Computed values

[HSEsol] Th7Rh3 in P63mc, No. 186: a = 9.895 Å, lattice parameter c = 6.235 Å; vs experimental value: a = 10.031, c = 6.287 Å (D102)
[revPBE+D3] AgGaTe2 in I-42d: a = 6.302 Å, lattice parameter c = 11.979 Å; vs experimental value: a = 6.288, c = 11.94 Å
[RPBE] Heusler Mn2VGa in Fm-3m, No. 225: a = 5.869 Å; vs experimental value: a = 5.905 Å (L21, 298 K)
[revPBE+D3] cubic LiI: a = 5.810 Å; vs experimental value: a = 6 Å (rock salt, X-ray diffraction)
[optB88-vdW] Heusler Ni2TaAl: a = 5.977 Å; vs experimental value: a = 5.96 Å
[hybrid DFT (HSE06)] BaSnS2 in P21/c, No. 14: a = 6.129 Å, unit cell dimension b = 12.356 Å, lattice parameter c = 6.293 Å, unit-cell angle β = 95.64 degrees; vs experimental value: a = 6.092, b = 12.162, c = 6.246 Å (monoclinic, P21/c setting, powder XRD, on the paper's own axes)
[HSEsol] Gd3Ga5O12 in Ia-3d: a = 12.275 Å; vs experimental value: a = 12.376 Å (garnet, high-purity stoichiometric)
[DFT (r2SCAN)] B2 LaMg: a = 3.980 Å; vs experimental value: a = 3.97 Å (diffraction)
[DFT (PBE)] L12 CrPt3 in Pm-3m: a = 3.914 Å; vs experimental value: a = 3.873 Å (diffraction)
[DFT (PBEsol)] NdB4 in P4/mbm, No. 127: a = 7.193 Å, lattice parameter c = 4.088 Å; vs experimental value: a = 7.219, c = 4.102 Å (tetragonal)
[DFT (r2SCAN)] rutile MnF2 in P42/mnm: a = 4.869 Å, lattice parameter c = 3.296 Å; vs experimental value: a = 4.87, c = 3.28 Å (rutile)
[revTPSS] SrIn2As2 in P63/mmc, No. 194: a = 4.247 Å, lattice parameter c = 18.130 Å; vs experimental value: a = 4.222, c = 18.11 Å (hexagonal EuIn2P2 type, single crystal, 200 K, single-crystal X-ray diffraction)
[vdW-DF-cx] EuIrGe3 in I4mm, No. 107: a = 4.401 Å, lattice parameter c = 10.001 Å; vs experimental value: a = 4.43, c = 10.041 Å (tetragonal BaNiSn3-type, powder XRD)
[rev-vdW-DF2] YGa2 in P6/mmm, No. 191: a = 4.197 Å, lattice parameter c = 4.075 Å; vs experimental value: a = 4.197, c = 4.094 Å (polycrystal, powder X-ray diffraction)
[PBE0] Sr2YNbO6 in P21/c, No. 14: a = 5.790 Å, unit cell dimension b = 5.873 Å, lattice parameter c = 10.043 Å, unit-cell angle β = 125.01 degrees
[BLYP] VCo3 in P63/mmc, No. 194: a = 5.041 Å, lattice parameter c = 12.281 Å; vs experimental value: a = 5.032, c = 12.27 Å (diffraction)